First-principles data

Compound & Symmetry & Case & Functional & Remark & Result & experiment \\
\hline
SrRuO$_3$ & Imma & biaxially strained by +1% in the (010) plane & r2SCAN & - & computed band gap 0.00 eV & unstrained SrRuO3 (Pnma): band gap = 0 eV (a metal, no gap) \\
MgHgZn$_2$S$_3$Se & Cm & - & r2SCAN+rVV10 & - & computed smallest direct gap 1.554 eV & - \\
Hf2CoGe & P21/m & - & HISS & - & volume 17.2 Å³ per atom & - \\
Cu$_2$Au$_3$Ge & Cmmm & - & BEEF-vdW & - & density of states within about 0.2 eV of the Fermi level 0.297 states/eV per atom & - \\
CaBiSe$_2$F & P4/nmm & - & AM05 & - & mean electron effective mass 0.14 electron masses & - \\
CaF2 & Pnma & - & GLLB-SC & - & hole mass (harmonic mean over directions) 1.325 m_e & - \\
C$_{10}$H$_{14}$N$_4$NiO$_{10}$ & P$\bar{1}$ & - & HLE17 & - & computed band gap 2.89 eV & - \\
Mg2RhCuO6 & R3 & +1% uniaxial strain along [11-20] & r2SCAN & doubtful: the average over energy may be far from the value at the Fermi level itself, and can even change the other way & density of states within about 0.2 eV of the Fermi level 0.556 states/eV per atom & - \\
Mn$_4$Pd$_3$Ni & I4/mmm & in the Mn$_4$Co$_3$Ni lattice & HSE06 & - & computed band gap 0.00 eV & - \\
Mg$_2$SnSiN$_4$ & I$\bar{4}$2m & 3 GPa & PBEsol & - & volume 11.9 Å³ per atom & - \\
Sr$_3$PbH$_2$ & Cmcm & in the Ca$_3$PbH$_2$ lattice & HISS & - & bulk modulus 59 GPa & - \\
NaCu$_2$VS$_4$ & P$\bar{4}$2m & in the NaCu$_2$VSe$_4$ lattice & vdW-DF3-opt1 & - & computed band gap 0.83 eV & - \\
Ti2FeF9 & P-3m1 & - & CHGNet 0.3.0 (machine-learned potential) & - & volume 15.7 Å³ per atom & - \\
Ru$_7$Rh$_2$Ni & P3m1 & biaxially strained by -1.5% in the (0001) plane & HISS & - & computed band gap 0.00 eV & - \\
Sn2HfPbO6 & R3 & - & HSE06 & - & computed smallest direct gap 1.892 eV & - \\
L12 Pd$_3$Sn & Pm$\bar{3}$m & biaxially strained by -2% in the (001) plane & TM & - & energy relative to the unstrained cell 10.85 meV/atom; mean in-plane stress, positive in tension -5.049 GPa & - \\
Ba$_2$SnBi$_2$ & Cmc2$_1$ & - & HSE06 & - & computed band gap 0.29 eV & - \\
Ba$_3$SrGe$_2$O$_8$ & Amm2 & - & r2SCAN & - & hole mass (harmonic mean over directions) 1.892 m_e & - \\
Pt$_7$Ni$_4$ & P$\bar{1}$ & - & MEAM (force field) & - & lowest optical phonon at the zone centre (negative if imaginary) 75.00 cm⁻¹ & - \\
Mn$_3$Fe$_7$Pt$_2$Pd$_2$ & P4mm & - & SevenNet-l3i5 (machine-learned potential) & not the ground state & bulk modulus 223 GPa & - \\
CuO$_2$ & P4$_2$/mnm & - & r2SCAN+D3(BJ) & - & volume 9.3 Å³ per atom & CuO2 (Fmmm): volume = 18.93 Å³/atom (diffraction) \\
Ag$_2$ZnGa$_2$S$_5$ & Cm & - & PBEsol & - & computed band gap 0.49 eV & - \\
Pt$_2$SnGeSe$_2$ & P2$_1$ & -4.5% (001) biaxial strain, out-of-plane dimension fixed & MACE-MPA-0 (machine-learned potential) & - & energy relative to the unstrained cell 81.48 meV/atom; mean in-plane stress, positive in tension -16.73 GPa & - \\
Mn$_3$GaVSe$_8$ & R3m & - & PBEsol & doubtful & volume 19.1 Å³ per atom & - \\
Ca$_3$FeNb$_2$O$_9$ & P$\bar{3}$m1 & 6 GPa & MS-B86bl & doubtful: the run may have ended in a false, metastable or unconverged electronic or spin state & computed band gap 0.00 eV & - \\
InGaO3 & P61 & -1% uniaxial strain along [0001] & r2SCAN & - & volume 15.8 Å³ per atom & unstrained InGaO3 (P63/mmc): volume = 11.42 Å³/atom (diffraction) \\
tetragonal Zn4SSeTe2 & P-4m2 & - & PBEsol & without LO-TO splitting & highest zone-center phonon frequency 276 cm⁻¹ & - \\
LaNiAs$_2$ & P4/nmm & - & r2SCAN & - & lattice constant a 4.015 Å; lattice constant c 10.16 Å; density 7.050 g/cm³; mean distance to the nearest neighbour 2.680 Å; shortest distance from La to its first shell of neighbours 3.157 Å; longest distance from La to its first shell of neighbours 3.307 Å & - \\
monoclinic Sc2SSeTe & Pm, #6 & - & PET-OMat-S+D3(BJ) (machine-learned potential) & - & volume 23.8 Å³ per atom & - \\
Hf6CN2 & P-31m & -1.5% biaxial strain in the (10-10) plane & r2SCAN-L & - & density of states within about 0.2 eV of the Fermi level 0.803 states/eV per atom & - \\
Rh3NiCu2 & P4mm & - & PBEsol+SOC & - & density of states within about 0.2 eV of the Fermi level 1.293 states/eV per atom & - \\
A15 V3Ge & Pm-3n & +2.25% shear strain between [001] and [110] & PBEsol & - & density of states within about 0.2 eV of the Fermi level 1.514 states/eV per atom; energy relative to the unstrained cell 0.413 meV/atom; shear stress 0.943 GPa & - \\